First-principles data

PBEsol gives C2SiTa in P3m1, no. 156 a C33 of 394.0 GPa, a C44 of 68.91 GPa and a Voigt-Reuss-Hill Poisson ratio ν_VRH of 0.292. PBE predicts that a thin (110)-oriented layer of CoPt (thickness ≈ 11 Å) has a magnetic moment of 1.16 μB/atom. PBEsol+D3(BJ) gives a (11-20)-oriented S surface in Pm-3m, no. 221 (film 8.9 angstroms in thickness) a WF of 5.07 eV. Measurements on S (Fddd) find a work function of 5.4 eV. PBEsol gives YScP2O8 in I-4m2 a hole effective mass (harmonic mean over directions) of 2.651 m_e, a shear modulus (VRH average) of 71.23 GPa, a Hill Young's modulus EH of 185.0 GPa, a highest phonon frequency at q = 0 for the cell used in the calculation of 1076 1/cm, a ΔH_mix relative to ScPO4 (I41/amd) and YPO4 (I41/amd) of 18.15 meV per atom and a Voigt-Reuss-Hill Poisson ratio ν_VRH of 0.299. LDA+U predicts that a freestanding sheet of CdCl2-type Cl2Co in R-3m, no. 166 (3-layer slab) has a VBM depth below vacuum of 7.01 eV. r2SCAN predicts that a (010)-oriented PdPtSi surface in C2/m, no. 12 (film 3.9 angstroms in thickness) has a density of states N(E) averaged over approximately EF ± 0.2 eV of 0.461 states/eV per atom. PBE gives a (10-10)-oriented Al2Zn surface in P-3m1, no. 164 (film 9.7 angstroms in thickness) a surface energy σ of 0.97 J/m^2. PBE gives a (001)-oriented NiRuSi2 surface in P21, no. 4 (film 13.7 angstroms in thickness) a theoretical VBM–CBM gap of 0.00 eV. PET-OMat-S+D3(BJ) (machine-learned potential) gives the (100) surface of ScInN2 in C2/m (9.7 Å film) a surface energy σ of 2.35 J/m^2. r2SCAN gives Ga substituting for Si (Ga_Si) (site 5 of 5) in C3Ge2Si5 in Cm, no. 8 (doped with 10% gallium) an a of 11.69 Å, a lattice parameter b of 3.202 Å, a cell length c of 8.504 Å and a volume change per atom of -0.527 %. PBEsol predicts that a neutral Si monovacancy (V_Si) (next to 1 C) in CSi3 in R-3m, no. 166 (supercell of 32 atoms, under silicon-rich conditions) has a defect formation enthalpy ΔHf of -0.61 eV. vdW-DF-cx predicts that hexagonal perovskite Cl3NiRb (remark: not the ground state) has a maximum site-projected spin moment of 1.423 μB. Experiment gives it an ordered moment of 1.3 μB (for Ni, at a low temperature, by neutron scattering).